Computed values

Within r²SCAN+rVV10, SiMnSe4 (C2/m) (-1% isotropic strain within the (100) plane) is found to have a cell volume per atom of 21.2 Å^3/atom.

Within WC, SrPd2In (Pmmn) (remark: doubtful: it includes the strain energy of another functional's geometry) is found to have an E_f of -0.64 eV atom⁻¹.

WVB2 (Amm2) was studied in TM, where its N(E) within ~0.2 eV of EF equals 0.439 states/eV per atom and its average electron speed at the Fermi level equals 4.727 10⁵ m/s.

Within r²SCAN, InGeP (P6_3mc) is found to have a cell volume per atom of 22.2 Å^3/atom.

Within r²SCAN, ZrTi3C3 (Cmcm) is found to have a N(E) within ~0.4 eV of EF of 0.406 states/eV per atom, a shear modulus (VRH average) of 137.0 GPa, a modulus of elasticity (Hill average) of 335.8 GPa, a Poisson's ratio (Voigt–Reuss–Hill average) of 0.225, a longitudinal wave speed cL in a polycrystal of 8.586 km/s and an isotropic aggregate VS of 5.114 km/s.

GaAlO3 (C2/c) (keeping the ScGaO3 lattice) was studied in r²SCANh, where its calculated smallest direct gap equals 3.404 eV. When GaAlO3 (alloy, R-3c) is measured, the band gap is 6.45 eV (film, XPS energy-loss onset).

Cd5TiSc4 (P4/mmm) (-1% isotropic strain within the (110) plane) was studied in HISS, where its total magnetic moment per atom equals 0.14 μB per atom.

HfCu2Te3 (Imm2) was studied in r²SCAN, where its E_f equals -0.34 eV atom⁻¹.